Calculated properties

compound & symmetry & case & method & remark & calculated energy gap [eV] & expt. \\
\hline
MoF6 & Im-3m & at 6 GPa & HSE06+D3 & - & 6.2 & - \\
LiLaO2 & P4/nmm & - & HSE06 & - & 2.6 & - \\
Zr4Pd4In2BiSb & I-4 & +1.5% biaxial strain in the (001) plane & HSE06 & - & 0.6 & - \\
Ge2Bi2Te5 & Cm & -0.8% biaxial strain in the (100) plane & TASK & - & 0.4 & - \\
NaCd2InS4 & I-42m & on the lattice of AgCd2InS4 & HSE06 & - & 2.7 & - \\
chalcopyrite CuGaTe2 & I-42d & - & GW (G0W0 from HSE06) & - & 1.4 & band gap 1.24 eV (at about 300 K) \\
Sr2Cu2GaGe3 & Amm2 & - & HISS & - & 0.0 & - \\
Ba4Sr3MgSn4 & Pm & - & evGW0@r2SCAN & - & 0.3 & - \\
Hf3AlN2 & Immm & - & HSE06 & - & 0.0 & - \\
In3Al2As2Sb3 & Cm & - & PBEsol & doubtful: the gap is so narrow that the bands may be crossed or inverted & 0.1 & - \\
BeHg3S4 & P-43m & - & DSH & - & 1.4 & - \\
MgPb5Se2Te4 & P3m1 & - & HSEsol & - & 1.1 & - \\
C6Cl4O2 & P21/c & at 1.5 GPa & vdW-DF-C09 & - & 0.8 & - \\
half-Heusler HfIrSb & F-43m & - & HSE06 & - & 1.7 & - \\
TiCoNi2Al4 & P4/mmm & - & HSE06 & - & 0.0 & - \\
SbNS2Cl6 & Immm & at 6 GPa & rev-vdW-DF2 & - & 0.6 & - \\